DFT results

Mg2STe in P4/mmm
functional: revTPSS
atomic volume: 22.2 Å³ per atom

CsCl-type thallium iodide
functional: LDA
computed direct gap Eg,dir: 1.631 eV
experimental value: TlI (Cmcm): band gap 2.79 eV

HfWO5 in I4mm, at 8 GPa
functional: PBE
unit-cell parameter a: 5.299 Å
unit cell dimension c: 9.166 Å
ρ_calc: 5.708 g/cm³
average distance from each atom to its closest neighbor: 1.849 Å
avg. NN distance at the Hf site (5 neighbors): 1.978 Å

rock-salt ScS in Fm-3m
functional: LDA
bulk modulus: 119 GPa

Li2TiWO6 in R3
functional: PET-OMat-S (machine-learned potential)
bulk modulus: 85 GPa

AuNiPdSn in P3m1
functional: r²SCAN
remark: doubtful
N(E) within ~0.2 eV of EF: 0.514 states/eV per atom

YBa2NbO6 in P4/mmm
functional: HSE06
computed direct gap Eg,dir: 1.445 eV
experimental value: YBa2NbO6 (Fm-3m): band gap 3.8 eV (powder, diffuse reflectance)

Si2CGe in P3m1
functional: PET-OMat-S (machine-learned potential)
remark: without LO-TO splitting
highest Γ-point phonon frequency: 679 cm-1

Ge2ZrTiO6 in I4mm
functional: PBEsol
atomic volume: 13.2 Å³ per atom

WMoS4, 2D form, biaxially strained in plane by +0.5%
functional: PBE0@PBE
computed direct gap Eg,dir: 2.923 eV

Ge5Si7 in Cm
functional: PBE
remark: doubtful: it includes the strain energy of another functional's geometry
formation energy per atom: 0.02 eV per atom

V2TaNbO8 in Imm2, AFM, alternating (001) planes
functional: PBEsol
remark: doubtful
N(E) within ~0.4 eV of EF: 0.522 states/eV per atom

WMoS2Se2 in P-6m2, +2% uniaxial strain along [1-100]
functional: PBE+D3(BJ)
computed bandgap: 0.74 eV
experimental value: WMoS2Se2 (alloy, P63/mmc): optical gap 1.74 eV (nanostructure, UV-Vis absorbance)

RhCo3Si4 in R3
functional: mBJ
computed bandgap: 0.00 eV

GeSi3O8 in C2/m, (100) in-plane biaxial strain of +3%, no out-of-plane cell relaxation
functional: PBE
computed direct gap Eg,dir: 2.693 eV

Ga5AlP6 in Cm
functional: PBE
atomic volume: 21.3 Å³ per atom